Calculated properties

| compound | space group | system | theory | remark | result | lab value |
|---|---|---|---|---|---|---|
| Ti5Fe | P4/mmm, tetragonal | - | revTPSS | doubtful: it includes the strain energy of another functional's geometry | formation enthalpy -0.1 eV per atom | - |
| VPd | P2/m | - | GGA-PBEsol | - | shear modulus (VRH average) 108.2 GPa; E_Hill 279.4 GPa; polycrystalline Poisson's ratio ν (Hill average) 0.291; polycrystalline longitudinal sound velocity 6.184 km s⁻¹; speed of sound (shear waves, polycrystal) 3.358 km s⁻¹; Debye characteristic temperature from elastic data 467.1 K | - |
| GaTaO4 | F-43m, cubic | - | r2SCAN+D3(BJ) | - | average volume per atom 25 Å^3/atom | - |
| AgYGaSn | Pmmm, orthorhombic | at the lattice parameters of MgYGaSn | HSE | - | N(E) within ~0.2 eV of EF 0.332 states/eV per atom; average band velocity magnitude at EF 8.410 10⁵ m/s | - |
| D019 Ni3Sn | - | +1.6% (0001) biaxial strain | GGA-PBEsol | - | N(E) within ~0.2 eV of EF 0.633 states/eV per atom; E(ε) − E(0) 6.400 meV per atom; mean in-plane stress σ∥ (positive = tensile) 4.920 GPa | - |
| CuNi4Zn5 | P4/mmm, tetragonal | - | LAK | - | N(E) within ~0.2 eV of EF 0.315 states/eV per atom | - |
| Sn2PbSiO8 | Cmm2, orthorhombic | - | r²SCAN | - | formation enthalpy -1.8 eV per atom | - |
| BaMg4Sn2Si | P4/mmm, tetragonal | - | HSE | - | compression modulus 46 GPa | - |
| Ag2HgSiS3Te | Cm | - | r²SCAN | - | average volume per atom 24 Å^3/atom | - |
| Ag2ZnGeSe2S2 | C2, monoclinic | - | r²SCAN | - | density 5.198 g cm⁻³; average nearest-neighbor distance ⟨dNN⟩ 2.362 Å; cell parameter a 13.48 Å; b 5.438 Å; unit-cell parameter c 5.481 Å; conventional-cell β 113.7 deg | - |
| CuCdHgAs2O8 | P1, triclinic | - | r2SCAN+D3(BJ) | - | maximum local spin moment 0.691 μ_B | - |
| BaBi2O4 | Cmcm, orthorhombic | - | r²SCAN | - | theoretical minimum direct band gap 1.751 eV | - |
| Rb2GeF4Br2 | I4/mmm | +2.25% biaxial strain in the (100) plane | GGA-PBEsol | - | average volume per atom 26 Å^3/atom | - |
| PbCl4 | I-42m, tetragonal | at 1.5 gigapascals | HSE06+D3 | - | cell parameter a 5.214 Å; unit-cell parameter c 10.68 Å; density 3.992 g cm⁻³; average nearest-neighbor distance ⟨dNN⟩ 2.371 Å; shortest bond length from Cl to its first coordination sphere 2.371 Å; longest Cl–neighbour distance in the first coordination sphere 2.371 Å | - |
| Co4CuAgAl2 | Cmmm | +3% biaxial strain in the (001) plane | PET-OMat-S (machine-learned potential) | - | average volume per atom 13 Å^3/atom | - |
| zinc-blende SrO | F-43m | - | DD-r2SCANH | - | theoretical band gap Eg 5.3 eV | SrO (Fm-3m): band gap 5.8 eV |
| HfTi2Cu3 | P-3m1 | on the lattice of HfTi2Zn3 | DFT-LDA | - | magnetization M 0.3 μB per atom | - |
| Ga3AlN4 | Amm2, orthorhombic | under uniaxial strain of +1.5% in the [001] direction | r²SCAN | - | cell parameter a 3.146 Å; b 6.294 Å; unit-cell parameter c 9.069 Å; density 5.403 g cm⁻³; average nearest-neighbor distance ⟨dNN⟩ 1.921 Å; shortest bond length from Al to its first coordination sphere 1.897 Å | - |
| AgCNS | Pnnm, orthorhombic | biaxially strained by +1.5% in the (001) plane, cell otherwise fixed | HSE | - | frequency of the lowest Γ-point optical mode (negative values denote imaginary frequencies) 17.73 1/cm | - |
| PdAuAgIn | I-4m2, tetragonal | - | r²SCAN | - | cell parameter a 4.225 Å; unit-cell parameter c 7.795 Å; density 12.56 g cm⁻³; average nearest-neighbor distance ⟨dNN⟩ 2.874 Å | - |
| Pb4MgS5 | R-3m, rhombohedral | - | HISS | - | theoretical minimum direct band gap 1.238 eV | - |
| KCaSb | P4/nmm, tetragonal | - | HSE | - | theoretical band gap Eg 2.1 eV | - |
| Li2GeTe3 | Imm2, orthorhombic | - | HSE | - | theoretical band gap Eg 0.6 eV | - |
| GeBi4Te7 | P-3m1, trigonal | under uniaxial strain of -2.4% in the [11-20] direction | r2SCAN+rVV10 | - | unit-cell parameter c 24.66 Å; density 7.516 g cm⁻³; average nearest-neighbor distance ⟨dNN⟩ 3.043 Å; shortest bond length from Te to its first coordination sphere 2.985 Å; longest Te–neighbour distance in the first coordination sphere 3.260 Å; average strain perpendicular to the loading direction 0.771 % | unstrained GeBi4Te7 (P-3m1): a = 4.36, c = 23.92 Å (powder XRD); unstrained GeBi4Te7 (hexagonal, P-3m1): density 7.61 g/cm³ |
| Be2Mg2Se3Te | R3m, rhombohedral | under uniaxial strain of +1% in the [1-100] direction | HSE | - | theoretical band gap Eg 2.0 eV | - |
| AlInN2 | P-4m2, tetragonal | - | r²SCAN | - | εs 10 | - |
| Ta3WCo2 | Fmm2, orthorhombic | +1.5% (001) biaxial strain | MACE-MPA-0 (machine-learned potential) | - | average volume per atom 15 Å^3/atom | - |
| rhombohedral BiAlO3 | R3c, rhombohedral | +1.6% (11-20) biaxial strain | GGA-PBEsol | without LO-TO splitting | top zone-centre optical mode 703 1/cm | - |
| Cs3RbBr4 | Cmmm, orthorhombic | under uniaxial strain of +3% in the [001] direction | r²SCAN | without LO-TO splitting | top zone-centre optical mode 86 1/cm | - |
| Rh2Ni2Mg3In | Fmmm | +1.5% biaxial strain in the (100) plane | GGA-PBEsol | - | average volume per atom 15 Å^3/atom | - |
| CdInSbSe | R3m, rhombohedral | - | r²SCAN | - | compression modulus 46 GPa | - |
| WV3S8 | P-6m2, hexagonal | - | rVV10 | - | formation enthalpy -1.0 eV per atom | - |